Calculated properties

* rhombohedral Sc3S2 [R-3m, rhombohedral]: PET-OMat-S (machine-learned potential) Voigt–Reuss–Hill shear modulus 44.04 GPa, isotropic Young's modulus in the Voigt–Reuss–Hill (VRH) scheme 112.2 GPa, elastic stiffness constant C11 143.8 GPa, elastic stiffness constant C12 39.38 GPa, elastic stiffness constant C13 57.62 GPa, elastic stiffness constant C33 147.7 GPa
* tetragonal Ag2ZnSnTe4 [I-42m, tetragonal]: PET-MAD-S 1.6 (machine-learned potential) Voigt–Reuss–Hill shear modulus 15.24 GPa, isotropic Young's modulus in the Voigt–Reuss–Hill (VRH) scheme 40.89 GPa, elastic stiffness constant C11 52.75 GPa, elastic stiffness constant C12 36.80 GPa, elastic stiffness constant C13 36.79 GPa, elastic stiffness constant C33 61.78 GPa
* orthorhombic CaMgGe [Pnma, orthorhombic]: DFT-PBEsol Voigt–Reuss–Hill shear modulus 39.57 GPa, isotropic Young's modulus in the Voigt–Reuss–Hill (VRH) scheme 94.06 GPa, VRH Poisson's ratio 0.189, speed of sound (longitudinal, polycrystalline) 5.557 km/s, isotropic aggregate VS 3.443 km/s, ΘD (elastic) 399.1 K
* rhombohedral MgLa2HfO6 [R3, rhombohedral]: MACE-MPA-0 (machine-learned potential) Voigt–Reuss–Hill shear modulus 63.93 GPa, isotropic Young's modulus in the Voigt–Reuss–Hill (VRH) scheme 159.2 GPa, elastic stiffness constant C11 245.6 GPa, elastic stiffness constant C12 110.9 GPa, elastic stiffness constant C13 52.14 GPa, elastic stiffness constant C33 112.2 GPa
* Ag3PS2Te2 [C2]: MACE-MPA-0 (machine-learned potential) (remark: doubtful: it relaxed to a cell whose proportions differ from the given one's by over 8%) Voigt–Reuss–Hill shear modulus 5.86 GPa, isotropic Young's modulus in the Voigt–Reuss–Hill (VRH) scheme 15.88 GPa, VRH Poisson's ratio 0.355, speed of sound (longitudinal, polycrystalline) 2.214 km/s, isotropic aggregate VS 1.049 km/s, ΘD (elastic) 118.2 K
* tetragonal MgPt2In [I4/mmm, tetragonal]: SevenNet-l3i5 (machine-learned potential) Voigt–Reuss–Hill shear modulus 38.52 GPa, isotropic Young's modulus in the Voigt–Reuss–Hill (VRH) scheme 106.3 GPa, elastic stiffness constant C11 188.8 GPa, elastic stiffness constant C12 114.7 GPa, elastic stiffness constant C13 128.1 GPa, elastic stiffness constant C33 206.8 GPa
* cubic ZrV4W [F-43m, cubic]: MACE-MPA-0 (machine-learned potential) Voigt–Reuss–Hill shear modulus 60.74 GPa, isotropic Young's modulus in the Voigt–Reuss–Hill (VRH) scheme 165.0 GPa, elastic stiffness constant C11 259.4 GPa, elastic stiffness constant C12 160.6 GPa, elastic stiffness constant C44 69.71 GPa, VRH Poisson's ratio 0.358
* YTaO4 [I41/amd]: PET-OMAD-S (machine-learned potential) Voigt–Reuss–Hill shear modulus 41.59 GPa, isotropic Young's modulus in the Voigt–Reuss–Hill (VRH) scheme 113.1 GPa, elastic stiffness constant C11 243.3 GPa, elastic stiffness constant C12 64.76 GPa, elastic stiffness constant C13 85.54 GPa, elastic stiffness constant C33 252.3 GPa [measured: YTaO4 (P2/c): Young's modulus 182 GPa (film, nanoindentation)]
* monoclinic Cd4Zn2SeS3Te2 [C2, monoclinic]: DFT-PBEsol Voigt–Reuss–Hill shear modulus 17.60 GPa, isotropic Young's modulus in the Voigt–Reuss–Hill (VRH) scheme 47.78 GPa, highest zone-center phonon frequency of the computed cell 285.4 cm⁻¹, E_mix (ref. Cd2ZnS2Te and Cd2ZnSe2Te, both I-4m2) 1.550 meV/atom, VRH Poisson's ratio 0.357, speed of sound (longitudinal, polycrystalline) 3.843 km/s
* rhombohedral NaSnSb [R3m, rhombohedral]: PET-OMat-S+D3(BJ) (machine-learned potential) Voigt–Reuss–Hill shear modulus 14.57 GPa, isotropic Young's modulus in the Voigt–Reuss–Hill (VRH) scheme 36.90 GPa, elastic stiffness constant C11 53.42 GPa, elastic stiffness constant C12 16.07 GPa, elastic stiffness constant C13 17.59 GPa, elastic stiffness constant C33 33.22 GPa
* AgTaWMo [Pmmm]: PET-MAD-S 1.6 (machine-learned potential) Voigt–Reuss–Hill shear modulus 84.80 GPa, isotropic Young's modulus in the Voigt–Reuss–Hill (VRH) scheme 225.1 GPa, VRH Poisson's ratio 0.327, speed of sound (longitudinal, polycrystalline) 4.791 km/s, isotropic aggregate VS 2.429 km/s, ΘD (elastic) 318.9 K
* IrIn2 [P4/mmm]: SevenNet-l3i5 (machine-learned potential) (remark: doubtful: it relaxed to a cell whose proportions differ from the given one's by over 8%) Voigt–Reuss–Hill shear modulus 23.15 GPa, isotropic Young's modulus in the Voigt–Reuss–Hill (VRH) scheme 63.63 GPa, elastic stiffness constant C11 115.1 GPa, elastic stiffness constant C12 85.50 GPa, elastic stiffness constant C13 56.08 GPa, elastic stiffness constant C33 136.0 GPa
* WNbC [P-3m1]: PET-MAD-S 1.6 (machine-learned potential) Voigt–Reuss–Hill shear modulus 96.64 GPa, isotropic Young's modulus in the Voigt–Reuss–Hill (VRH) scheme 258.4 GPa, elastic stiffness constant C11 419.6 GPa, elastic stiffness constant C12 170.8 GPa, elastic stiffness constant C13 189.8 GPa, elastic stiffness constant C33 437.6 GPa
* cubic calcium nitride fluoride (Ca2NF) [Fd-3m, cubic]: PET-MAD-S 1.6 (machine-learned potential) Voigt–Reuss–Hill shear modulus 51.85 GPa, isotropic Young's modulus in the Voigt–Reuss–Hill (VRH) scheme 125.8 GPa, elastic stiffness constant C11 130.4 GPa, elastic stiffness constant C12 44.65 GPa, elastic stiffness constant C44 58.88 GPa, highest zone-center phonon frequency of the computed cell 536.6 cm⁻¹
* Co2InGe2 [P-3m1]: SevenNet-l3i5 (machine-learned potential) Voigt–Reuss–Hill shear modulus 26.22 GPa, isotropic Young's modulus in the Voigt–Reuss–Hill (VRH) scheme 72.86 GPa, elastic stiffness constant C11 142.0 GPa, elastic stiffness constant C12 89.41 GPa, elastic stiffness constant C13 68.26 GPa, elastic stiffness constant C33 274.0 GPa
* orthorhombic Ti2MoGe2Si4 [C222, orthorhombic]: MACE-MPA-0 (machine-learned potential) Voigt–Reuss–Hill shear modulus 119.2 GPa, isotropic Young's modulus in the Voigt–Reuss–Hill (VRH) scheme 289.9 GPa, VRH Poisson's ratio 0.217, speed of sound (longitudinal, polycrystalline) 7.591 km/s, isotropic aggregate VS 4.565 km/s, ΘD (elastic) 616.5 K